Compound, Symmetry, System, measured, Method, Remark, Result
SrNi2Ge2, "I4/mmm, #139", +3% uniaxial strain along [001], -, revTPSS, -, DOS near E_F (about ±0.2 eV) 0.643 states/eV per atom
Mg2Nb2VO8, "C2/c, #15", -, -, r2SCAN, -, total magnetic moment per atom 0.00 μB per atom
LuHg, Pm-3m, on the lattice of LaHg, -, WC+SOC, -, DOS near E_F (about ±0.2 eV) 0.717 states/eV per atom; average electron speed at the Fermi level 5.223 10⁵ m/s
ordered Hf0.5Zr0.5SSe, "Pm, #6", +0.8% uniaxial strain along [010], -, PET-OMat-S+D3(BJ) (machine-learned potential), without LO-TO splitting, ω_max(Γ) 308 cm⁻¹
ordered CdS0.125Se0.875, "Pm, #6", +4.5% shear strain between [100] and [010], -, PBE, -, electron effective mass m* 0.07 m₀
Ge2SnZrO6, Fm-3m, -, -, PBE, -, ΔH_f -1.53 eV atom⁻¹
HfNb2WN2, "P4mm, #99", -, -, PW91, -, DOS near E_F (about ±0.2 eV) 0.789 states/eV per atom
elemental silver (Ag), "Im-3m, #229", -, -, LDA, -, average electron speed at the Fermi level 13.97 10⁵ m/s; elastic stiffness coefficient c11 126.7 GPa; elastic stiffness coefficient c12 139.1 GPa; elastic stiffness coefficient c44 76.18 GPa
GaB4P5, "Cm, #8", +2.4% biaxial strain in the (001) plane, -, HSE06@PBE, -, calculated band gap 1.19 eV
ordered AlP0.5As0.5, "R3m, #160", -, -, GW (G₀W₀@PBE), -, calculated E_g^dir 2.962 eV
MgMnGe, "P4/nmm, #129", -2.25% uniaxial strain along [001], unstrained MgMnGe (P4/nmm): volume 17.14 Å³/atom (diffraction), PET-OMat-S (machine-learned potential), -, mean atomic volume 16.1 Å³/atom
SrPbRu2O6, "I-42m, #121", -1% biaxial strain in the (110) plane, -, MACE-MPA-0 (machine-learned potential), -, mean atomic volume 12.6 Å³/atom
ordered Al0.25In0.25Ga0.5P0.75As0.25, "Ima2, #46", -, -, LDA, -, calculated band gap 0.97 eV
In3Ag5O4, "C2/m, #12", at 12 GPa, -, PBEsol, -, mean atomic volume 16.1 Å³/atom
InGe2SbS5, -, sheet, -, AM05, doubtful, IP 5.50 eV
Al3Ga2PAs4, R3m, -, -, PBEsol, -, calculated band gap 1.12 eV